Simulation summary

## MgV2O6 (#12)
GGA-PBEsol results
remark: doubtful; without LO-TO splitting
highest optical phonon frequency at Γ: 1010 cm-1
experiment: highest zone-centre phonon = 922 cm⁻¹ (monoclinic brannerite-type, powder, 300 K, Raman)

## Y2PdGa (P4/mmm)
r²SCAN results
calculated energy gap: 0.00 eV

## half-Heusler TiNiGe (#216)
r²SCAN results
isotropic shear modulus μ (Hill approximation): 94.09 GPa
Hill Young's modulus EH: 236.0 GPa
elastic stiffness c11: 268.1 GPa
elastic stiffness c12: 106.0 GPa
elastic stiffness c44: 104.0 GPa
frequency of the highest optical mode at Γ in the computed cell: 301.4 cm-1

## BaLiSi (#194)
PET-OMat-S (machine-learned potential) results
remark: doubtful: it relaxed to a cell whose proportions differ from the given one's by over 8%
ΔHf: -0.17 eV per atom

## Hg2Mg2STe2Se (#38)
vdW-DF-cx results
conduction-band effective mass: 0.08 m_0

## TaNbN2 (#174)
r²SCAN results
electron-phonon resistivity at 300 K: 15.7 μΩ cm

## ScZn2 (#227)
GGA-PBEsol results
density of states N(E) averaged over approximately EF ± 0.4 eV: 0.880 states/eV per atom
isotropic shear modulus μ (Hill approximation): 51.76 GPa
Hill Young's modulus EH: 130.9 GPa
Drude plasma energy ħω_p averaged over directions: 4.200 eV
mean ρ0 × λ over crystal directions: 10.89 10⁻¹⁶ Ω m²
ΔE relative to P6/mmm: 17.07 meV/atom

## Al5PSb4 (#160)
PET-OMAD-S (machine-learned potential) results
ΔHf: -0.16 eV per atom

## beta-ErH2 (#225)
PBEsol+SOC results
net magnetic moment μ: 0.79 Bohr magnetons per atom

## ZrAuGe2 (#129), at the lattice parameters of ZrCuGe2
HSE12s results
remark: doubtful: the k-mesh, or the interpolation on it, may be too coarse
density of states N(E) averaged over approximately EF ± 0.2 eV: 0.386 states/eV per atom

## Al5As3Sb2 (Imm2), +2% biaxial strain in the (001) plane
GGA-PBEsol results
remark: without LO-TO splitting
highest optical phonon frequency at Γ: 342 cm-1

## NiWP2 (#194)
GGA-PBEsol results
electron-phonon resistivity at 300 K: 21.3 μΩ cm